[DFT (PBEsol)] PFeO3 (P4mm), at 5 GPa: D_calc = 4.159 g cm⁻³, average nearest-neighbor distance ⟨dNN⟩ = 1.838 angstrom, mean first-shell distance ⟨R⟩ for the Fe site = 1.729 angstrom
[HSE06@PBE] MgZn2O3 (P3m1), -2% uniaxial strain along [1-100]: calculated band gap Eg = 3.05 eV [expt.: MgZn2O3 (alloy, P63mc): band gap 3.99 eV (film, optical transmission)]
[AM05] Ge3Si13 (Cm), +2% uniaxial strain along [100]: calculated minimum direct band gap = 0.519 eV
[DFT (PBEsol)] ZnB4Ge (Pmmm), P = 9 GPa: electronic DOS in a window of about ±0.2 eV centered on the Fermi energy = 0.186 states/eV per atom
[SCAN] sodium hexafluorogallate (Fm-3m): electron band mass = 0.56 m₀
[DFT-LDA] vanadium ditelluride, atomically thin sheet: WF = 5.23 eV
[MACE-MPA-0 (machine-learned potential)] intermetallic Li9Sn4 (P6_3/mmc): bulk modulus B0 = 27 GPa
[DFT-LDA] Ti2CO2 (I-4m2), P = 8 GPa: mean atomic volume = 10.9 Å³ per atom
[SevenNet-l3i5 (machine-learned potential)] Sr2SnZrO6 (P4/mmm): mean atomic volume = 14.4 Å³ per atom
[DFT (PBE)] ordered ReS0.5Se1.5, atomically thin sheet, fixed W2SSe3 cell: electronic DOS in a window of about ±0.2 eV centered on the Fermi energy = 0.378 states/eV per atom
[DFT-LDA] Cu3Au-type TaIr3: electronic DOS in a window of about ±0.2 eV centered on the Fermi energy = 0.361 states/eV per atom, Fermi-surface average of vF = 6.219 10⁵ m/s
[PBE+D3(BJ)] NbWS2Te2 (P-6m2), shear strain of +5.4% between the [11-20] and [1-100] directions: average nearest-neighbor distance ⟨dNN⟩ = 2.585 angstrom, smallest first-neighbour distance of sulfur = 2.464 angstrom, longest S bond length in the first coordination shell = 2.506 angstrom